HSE run on BaLaCuTe3 (space group Pnma) finished: theoretical direct band gap = 1.42 eV, theoretical band gap in the presence of spin-orbit coupling = 1.17 eV
HSE run on CsCuPdSe5 (space group P2_1/m) finished: theoretical direct band gap = 1.82 eV
HSEsol run on chalcopyrite ZnSnAs2 finished: theoretical direct band gap = 0.73 eV, theoretical density = 5.60 g cm⁻³, formation energy with respect to competing phases = -84 meV/atom [expt.: band gap = 0.73 eV, density = 5.53 g/cm³ (chalcopyrite, pycnometric)]
HSE run on CsSmW2O8 (space group C2/c) (remark: 4f levels left out) finished: theoretical direct band gap = 5.14 eV
HSE run on ZrSnF6 (space group P2/c) finished: theoretical direct band gap = 5.04 eV, theoretical band gap in the presence of spin-orbit coupling = 5.01 eV
HSE run on orthorhombic perovskite SrZrO3 (space group Pnma) finished: theoretical direct band gap = 5.36 eV, theoretical band gap in the presence of spin-orbit coupling = 5.32 eV, theoretical density = 5.46 g cm⁻³, formation energy with respect to competing phases = -35 meV/atom [expt.: density = 5.48 g/cm³]
HSE run on monazite-type LaAsO4 (space group P2_1/c) finished: theoretical direct band gap = 6.47 eV
HSE run on Sc4In2O9 (space group P-3c1) finished: theoretical direct band gap = 5.43 eV
HSE run on KNa2GdI6 (space group C2) finished: theoretical direct band gap = 4.28 eV, theoretical band gap in the presence of spin-orbit coupling = 3.64 eV
HSE run on half-Heusler TiPtSn finished: theoretical direct band gap = 2.21 eV, theoretical band gap in the presence of spin-orbit coupling = 1.27 eV
HSE run on Cs4Ga2Se5 (space group P-1) finished: theoretical direct band gap = 3.25 eV
r2SCAN+U run on Zn2V4O9 (space group C2/c) finished: theoretical direct band gap = 1.21 eV
r²SCAN run on NiGa2Se4 (space group C2) finished: theoretical direct band gap = 0.68 eV
HSE run on beta-MoSi2 (space group P6222) finished: theoretical direct band gap = 1.11 eV, theoretical band gap in the presence of spin-orbit coupling = 0.53 eV, theoretical density = 6.39 g cm⁻³, formation energy with respect to competing phases = 32 meV/atom [expt.: density = 6.29 g/cm³ (C40, hexagonal, X-ray)]
r²SCAN run on Ag2CdGeS4 (space group Pmn2_1) finished: theoretical direct band gap = 1.08 eV [expt.: Ag2CdGeS4 (Pna21): band gap = 2.32 eV (UV/vis/NIR diffuse reflectance)]
HSE run on RbAuO2 (space group Cmcm) finished: theoretical direct band gap = 3.76 eV